First-principles data

Calculations on IrNiCu₂Al₄ (Pmmm, orthorhombic) with HISS yield a density of states within about 0.2 eV of the Fermi level of 0.240 states/eV per atom.

Experiment gives WS2 (P63/mmc) a highest zone-centre phonon of 438.3 cm⁻¹ (powder, 300 K, infrared reflectance). With GFN1-xTB (tight binding), we obtain for 3R-WS₂ (remark: doubtful: it relaxed to a cell whose proportions differ from the given one's by over 8%; without LO-TO splitting) a highest zone-center phonon of 445 cm⁻¹.

Calculations on Mg₃CdO₄ (Pmmm, orthorhombic) (uniaxial [100] strain of -0.75%) with DFT (PBEsol) yield an energy relative to the unstrained cell of 0.453 meV/atom and a uniaxial stress, positive in tension of -1.869 GPa.

Calculations on Pt4Zn (I4/m) with HISS yield a volume of 15 Å³ per atom.

With r2SCAN+rVV10+SOC, we obtain for RbKCaSnO₄ (P2/m, monoclinic) (biaxially strained by +1.5% in the (001) plane) a calculated smallest direct gap of 2.705 eV.

With G0W0+BSE, we obtain for KAgB2O4 (Cm) a binding energy of the lowest direct exciton of 1.592 eV, an energy of the lowest bright exciton of 5.772 eV and a refractive index at 589 nm with excitons of 1.602.

Calculations on Nb₂VMn₃ (P4/mmm, tetragonal) (biaxially strained by +1% in the (110) plane) with hybrid DFT (HSE06) yield a lowest optical phonon at the zone centre (negative if imaginary) of 113.9 cm⁻¹.

With hybrid DFT (HSE06), we obtain for MgAgSb (F-43m) a density of states within about 0.4 eV of the Fermi level of 0.116 states/eV per atom.

With DFT (PBEsol), we obtain for RbKNa2Se2 (P4mm) an elastic constant C33 of 34.02 GPa, an elastic constant C44 of 10.20 GPa, a Poisson's ratio (Hill average) of 0.275, a longitudinal speed of sound in a polycrystal of 3.444 km/s, a transverse speed of sound in a polycrystal of 1.919 km/s and an elastic Debye temperature of 205.8 K.

With PET-OMat-S+D3(BJ) (machine-learned potential), we obtain for CsAgCdTe2 (I-4m2) (remark: without LO-TO splitting) a highest zone-center phonon of 140 cm⁻¹.

As measured, SnTe (Fm-3m) has a = 6.28 Å (cubic) and a density of 6.445 g/cm³ (β, cubic). With DFT (r2SCAN), we obtain for cubic SnTe a lattice constant a of 6.369 Å, a density of 6.333 g/cm³, a mean distance to the nearest neighbour of 3.184 Å and a mean distance from Sn to its 6 nearest neighbours of 3.184 Å.

With hybrid DFT (HSE06), we obtain for Mg₂SeTe (R3̄m, rhombohedral) ((0001) in-plane biaxial strain of -2.4%, no out-of-plane cell relaxation) a calculated smallest direct gap of 2.118 eV.

With MACE-MPA-0 (machine-learned potential), we obtain for La₃AlO (P4/mmm, tetragonal) (remark: without LO-TO splitting) a highest zone-center phonon of 248 cm⁻¹.

Calculations on Ru₂Al₃ (I4/mmm, tetragonal) with AM05 yield a volume of 13 Å³ per atom.

Measurements on ZrCu2In (Fm-3m) find a volume of 16.15 Å³/atom (diffraction). Calculations on L21 ZrCu₂In with PET-OMAD-S (machine-learned potential) yield a volume of 16 Å³ per atom.

With DFT (PBEsol), we obtain for Cr₂Co (Fd3̄m, cubic) a formation energy of 0.3 eV per atom.

With BEEF-vdW, we obtain for In3AlP3Sb (R3m) (+3.38% shear strain between [0001] and [11-20]) a lowest optical phonon at the zone centre (negative if imaginary) of 31.56 cm⁻¹.

With MACE-MPA-0 (machine-learned potential), we obtain for Ta₄Mo₅ (P3̄m1, trigonal) a formation energy of -0.2 eV per atom.

In the lab, unstrained Bi (rhombohedral, R-3m) shows a highest zone-centre phonon of 100 cm⁻¹ (inelastic neutron scattering). With DFT-LDA, we obtain for alpha-Bi (uniaxial [11̄00] strain of -1.5%) (remark: without LO-TO splitting) a highest zone-center phonon of 99 cm⁻¹.

With DFT (r2SCAN), we obtain for Ga₃Al₃P₂Sb₄ (P3m1, trigonal) (uniaxial [112̄0] strain of -0.75%) a lowest optical phonon at the zone centre (negative if imaginary) of 32.80 cm⁻¹.

Calculations on Nb₃V₂Cr (Cmmm, orthorhombic) with LAK yield a density of states within about 0.2 eV of the Fermi level of 1.313 states/eV per atom.

Calculations on Ca4TeSe3 (R-3m) (on the lattice of Sr4TeSe3) with RS-DDH+SOC yield a calculated band gap of 2.8 eV.

Calculations on Li₄RaSb₂ (R3̄m, rhombohedral) ((0001) in-plane biaxial strain of +1%, no out-of-plane cell relaxation) with HSEsol (remark: without LO-TO splitting) yield a highest zone-center phonon of 355 cm⁻¹.

With DFT (r2SCAN), we obtain for BaLaAu2Sn2 (P-3m1) (+1% uniaxial strain along [0001]) a density of states within about 0.2 eV of the Fermi level of 0.635 states/eV per atom, an energy relative to the unstrained cell of 0.490 meV/atom and a uniaxial stress, positive in tension of 0.357 GPa.